## La₃Rb₄SbS₈ [R3̄m]
DFT-HSE06 results
computed energy band gap: 2.84 eV

## PaLa₂Rb₃Se₆ [C2/m]
DFT-HSE06 results
computed energy band gap: 0.00 eV

## C7H4BrN [P21/c]
DFT-HSE06 results
computed energy band gap: 4.50 eV

## PaSc₃Rb₃S₈ [R3̄m]
DFT-HSE06 results
computed energy band gap: 1.43 eV

## RuTiO₄ [Cmmm]
DFT-HSE06 results
computed energy band gap: 1.43 eV

## AsS₂ [C2]
DFT-HSE06 results
computed energy band gap: 2.51 eV

## Ca₄CN₄ [Pnma]
GW (G₀W₀@r²SCAN) results
computed energy band gap: 3.05 eV

## MoWSe₃S [P3m1]
r²SCAN+rVV10 results
computed energy band gap: 0.66 eV

## corundum-type Nb₂Mg₄O₉
DFT-HSE06 results
computed energy band gap: 5.27 eV

## CaYPd5Ge2 [P4/mmm]
DFT-r2SCAN results
computed energy band gap: 0.00 eV

## PtBa₂O₄ [I4₁/acd]
DFT-r2SCAN results
computed energy band gap: 0.21 eV

## C₁₆H₈N₄ [P2₁/c]
r²SCAN+rVV10 results
computed energy band gap: 1.89 eV

## Cu₂Ni₂La₃Ge₂Si₂ [Immm]
DFT-r2SCAN results
computed energy band gap: 0.00 eV

## TiLi₂Cs₂Se₄ [C222]
DFT-HSE06 results
computed energy band gap: 2.86 eV

## C₁₈H₂₄CuN₁₂O₁₀V₂ [P1̄]
DFT-HSE06 results
computed energy band gap: 4.26 eV

## NaTaSeS [P63mc]
DFT-r2SCAN results
computed energy band gap: 0.71 eV

## Ba2ZrMoO6 [I4/mmm]
DFT-HSE06 results
computed energy band gap: 0.82 eV

## GaAgSeS [I2₁2₁2₁]
DFT-HSE06 results
computed energy band gap: 1.87 eV
observed: GaAgSeS (alloy, I-42d): band gap = 2.33 eV (nanostructure, UV-vis absorption edge extrapolation)

## C₁₂H₆F₂N₂O₄Zn [Fdd2]
DFT-HSE06 results
computed energy band gap: 4.61 eV

## MnMgSiO₅ [P1̄]
DFT-HSE06 results
computed energy band gap: 3.22 eV

## Ga₁₂Pd₆Sr [R3̄m]
DFT-r2SCAN results
computed energy band gap: 0.00 eV

## IrPdCs₂O₄ [Amm2]
DFT-HSE06 results
computed energy band gap: 2.57 eV

## RbFe2Br8 [C2/m]
DFT-HSE06 results
computed energy band gap: 0.00 eV

## AgFeSe₂O₆ [Pna2₁]
r²SCAN+U results
computed energy band gap: 2.07 eV